[r²SCAN] CdAg₄Ge₂S₇ [No. 9]: bulk modulus B = 53 GPa
[PBEsol] Chevrel phase Mo₆LuS₈: logarithmically averaged phonon energy ħω_log = 4.4 meV, λL (clean limit) = 166 nm, clean-limit coherence length = 89 nm, superconducting gap variation over the Fermi surface = 58 %, λ × mean-squared phonon energy = 322 meV²
[rev-vdW-DF2] SmHI2 [P63/mmc]: mean atomic volume = 27.4 A^3/atom
[r²SCAN] SiBCNH₃Cl₅ [No. 11]: total magnetic moment per atom = 0.00 μB per atom
[r²SCAN] ZrSnO4 [Cmmm]: ΔHf = -2.77 eV/atom
[r²SCAN] CaBeO2 [P3121]: mean atomic volume = 10.5 A^3/atom
[r2SCAN+rVV10] BaLi₂GeSe₄ [No. 121]: density = 4.41 g cm⁻³, formation energy with respect to competing phases = -27 meV per atom, cohesive energy per atom = 3.88 eV/atom [observed: density 4.431 g/cm³ (tetragonal, calculated from X-ray cell)]
[r²SCAN] mu-Fe₇Nb₆ [No. 166]: calculated energy gap = 0.00 eV
[r²SCAN] Mo₃Y₂Si₄ [No. 14]: ΔHf = -0.69 eV/atom
[r2SCAN+rVV10] CrTeCl [Pmmn]: bulk modulus B = 32 GPa
[the free ion's multiplets] Sm2MgRh2 [Immm]: μ_eff (free f ion, 300 K) = 1.6 Bohr magnetons
[HSE06] Al₅C₃N [No. 194]: calculated smallest direct gap = 3.07 eV
[r2SCAN+rVV10] Zn₅Te₄Se [No. 156]: bulk modulus B = 54 GPa
[r²SCAN] Ti₃CO₂ [No. 70]: bulk modulus B = 230 GPa
[r²SCAN] Ca3P2 [P-3m1], (01-12) surface: surface energy = 0.70 J/m²
[HSE06] La₂SiO₂ [No. 139]: bulk modulus calculated with the HSE06 hybrid functional = 59 GPa, elastic shear modulus μ at the HSE06 level = 30.6 GPa, HSE06 Young's modulus = 78 GPa
[r2SCAN, Reuss's bound at 300 K] L12 Ni3Ge [Pm-3m]: r2SCAN-calculated K_Reuss at 300 K = 203.2 GPa
[r²SCAN] Co₅Mn [No. 65], (311) surface: surface energy = 2.37 J/m²
[HSE06] SrRbCl₃ [No. 148]: calculated smallest direct gap = 6.60 eV
[r²SCAN] Sc₂Cu₂Sr₃O₅S₂ [No. 139]: total magnetic moment per atom = 0.00 μB per atom
[r2SCAN+rVV10] AlSm₄S₂ [No. 63], (130) surface: work function φ = 3.15 eV
[r²SCAN] Pt₃CeSi [No. 99]: ΔHf = -1.15 eV/atom
[HSE06 with spin-orbit coupling] In₃BiTe₂ [No. 139]: Eg(HSE06) − Eg(HSE06+SOC) = 0.00 eV, band gap calculated using HSE06 without spin–orbit coupling = 0.00 eV
[r²SCAN] MnNi5 [Cmmm], (151) surface: surface energy = 2.44 J/m²
[HSE06+D3] minyulite (KAl₂(PO₄)₂F·4H₂O): total magnetic moment per atom = 0.00 μB per atom
[r²SCAN] Ta2Ni3Ga [P63/mmc], (21-30) surface: surface energy = 2.57 J/m²
[r²SCAN] Ga₃Mn₅ [No. 65]: mean atomic volume = 14.2 A^3/atom
[r²SCAN] μ-Fe₇W₆: mean atomic volume = 13.2 A^3/atom
[r2SCAN+rVV10] Suzuki phase MgLi₆Br₈: mean atomic volume = 21.5 A^3/atom
[derived from the RPA on the spins' coupling (on r2SCAN+U's orbitals)] FeBa₃SbO₇ [No. 107]: RPA stabilisation of the most favourable antiparallel state with respect to the ferromagnet = 143 meV per magnetic atom
[r²SCAN] cubic perovskite CrSrO₃: bulk modulus B = 194 GPa [observed: bulk modulus 178 GPa (perovskite, 298 K, high-pressure x-ray diffraction)]
[AFQMC on the volume (with the RPA's size correction)] ZnCN2 [I-42d]: V_AFQMC = 13.16 A^3/atom, volume correction ΔV/V from AFQMC = 0.8 %, auxiliary-field QMC bulk modulus B = 58 GPa [observed: volume 13.16 Å³/atom (293 K, diffraction)]